Simulation summary

When Nd2O2S in P-3m1, no. 164 is calculated with DFT-PBE, the calculated band gap is 0.30 eV. When it is measured, the band gap is 4.28 eV (optical band gap).
When HfO2 in C2/m, no. 12 ((100) biaxial strain, ε = +0.8%) is calculated with HSE06@PBE, the calculated band gap is 6.71 eV. When HfO2 (phase not stated) is measured, the band gap is 6.0 eV (gate dielectric).
When MgCdZn2O4 in Pm, no. 6 is calculated with PBE+D3(BJ), the calculated band gap is 0.87 eV.
When defect chalcopyrite HgAl2Se4 in I-4 (-1.5% biaxial strain in the (110) plane) is calculated with HSE06@PBE, the calculated band gap is 2.34 eV.
We ran DFT-PBEsol on AuCuSn2 in Imm2, no. 44 (ε_biax = +2% in the (010) plane, all other strains zero) and found that its calculated band gap is 0.00 eV.
We ran WC on YScInN3 in C2/m, no. 12 (12 GPa) and found that its calculated band gap is 1.01 eV.
When TiHf2NbC4 in C2/m, no. 12 ((100) biaxial strain, ε = -1.6%) is calculated with DFT-r2SCAN, the calculated band gap is 0.00 eV.
We ran HSE06@PBE on In4AlGaPAs5 in Cm, no. 8 and found that its calculated band gap is 0.82 eV.
When ordered In0.75Ga0.25P in P-43m, no. 215 (ε_biax = +2.4% in the (111) plane, all other strains zero) is calculated with HSE06@PBE, the calculated band gap is 0.90 eV. When In0.75Ga0.25P (P63mc) is measured, the band gap is 1.6 eV (nanostructure, 10 K, photoluminescence assigned to band-to-band emission).
We ran HSE06@PBE on B-Ta2O5 (2 GPa) and found that its calculated band gap is 5.06 eV. Experimentally, Ta2O5 (phase not stated) at ambient pressure has a band gap of 4.0 eV (approximate).
We ran DFT-r2SCAN on FeCoPtNi in P2/m, no. 10 and found that its calculated band gap is 0.00 eV.
When Sc3Co2Ge3 in Cmcm, no. 63 (ε_biax = +2% in the (001) plane, all other strains zero) is calculated with DFT-r2SCAN, the calculated band gap is 0.00 eV.
We ran HSE06@PBE on HfSi3O8 in C2/m, no. 12 (lattice fixed to that of GeSi3O8) and found that its calculated band gap is 5.73 eV.
We ran DFT-r2SCAN on WMoP2As2 in Cm, no. 8 ((100) biaxial strain, ε = +1%) and found that its calculated band gap is 0.00 eV.
We ran RPBE on BaPbTi2O6 in Amm2, no. 38 and found that its calculated band gap is 2.74 eV.
We ran HSE06@PBE on ilmenite-type NaBiO3 and found that its calculated band gap is 2.62 eV. As measured, it has a band gap of 2.6 eV.
When orthorhombic BaCl2 ((100) biaxial strain, ε = +1.5%) is calculated with r2SCAN+rVV10, the calculated band gap is 5.57 eV.
We ran DFT-HSE06 on cubic AlN in F-43m, no. 216 and found that its calculated band gap is 4.58 eV. Experimentally, AlN (F-43m) has a band gap of 5.34 eV (zinc blende, indirect).
When InAlO3 in R3c, no. 161 is calculated with WC, the calculated band gap is 2.35 eV.
When WSSe in P-3m1 (+3% biaxial strain in the (0001) plane, other dimensions held) is calculated with GFN1-xTB (tight binding), the calculated band gap is 1.17 eV. When WSSe (P3m1) is measured, the optical gap is 1.84 eV (film, 1 layer, photoluminescence band centre).
We ran DFT-r2SCAN on BiCrO3 in P4mm, no. 99 (6 GPa) and found that its calculated band gap is 0.00 eV. Measurements on BiCrO3 (monoclinic distorted perovskite, C2/c) at ambient pressure find a band gap of 1.4 eV (powder, soft X-ray emission and absorption).
We ran WC on Cu2Ga2S3Se in C2 and found that its calculated band gap is 0.51 eV. Measurements on CuGaS1.5Se0.5 (alloy, I-42d) find an optical gap of 2.14 eV (absorption).
We ran DFT-r2SCAN on RuRhAl2 in P2/m, no. 10 (P2/m configuration) and found that its calculated band gap is 0.00 eV.
When Te2MoO9 in Cmmm, no. 65 is calculated with HSE06@PBE, the calculated band gap is 1.87 eV.
We ran HSE06@PBE on cadmium thiogallate (CdGa2S4) ([100] axis strained by +3%, remaining dimensions unchanged) and found that its calculated band gap is 3.05 eV. In experiments on unstrained CdGa2S4 (I-4), the band gap is 3.44 eV (single crystal, photoelectric measurements).
When Pb2AlNbO6 in P4/mmm, no. 123 is calculated with HSE06@PBE, the calculated band gap is 2.37 eV.
When InGaAlAs3 in P3m1, no. 156 is calculated with GW (G0W0 from PBE), the calculated band gap is 0.63 eV.
When NiAgCu2 in I-4m2, no. 119 (+2.4% strain applied along the [110] axis) is calculated with SCAN, the calculated band gap is 0.00 eV.
When La4TiCAs4 in P-6m2, no. 187 (2 GPa) is calculated with DFT-PBE, the calculated band gap is 0.00 eV.
We ran optB88-vdW on ordered Hf0.5Ti0.5O2 in P2_1/c, no. 14 ([100] axis strained by +2%, remaining dimensions unchanged) and found that its calculated band gap is 2.14 eV. When Hf0.5Ti0.5O2 (orthorhombic, Pbcn) is measured, the optical gap is 3.42 eV (nanostructure, nanocrystalline sputtered film, allowed indirect transition, optical transmission).
We ran PBE+D3 on CuInCl4 in C2/m and found that its calculated band gap is 0.32 eV.
When Cd4SSeTe2 in Pm, no. 6 ((001) biaxial strain, ε = -1.2%) is calculated with DFT-r2SCAN, the calculated band gap is 0.58 eV.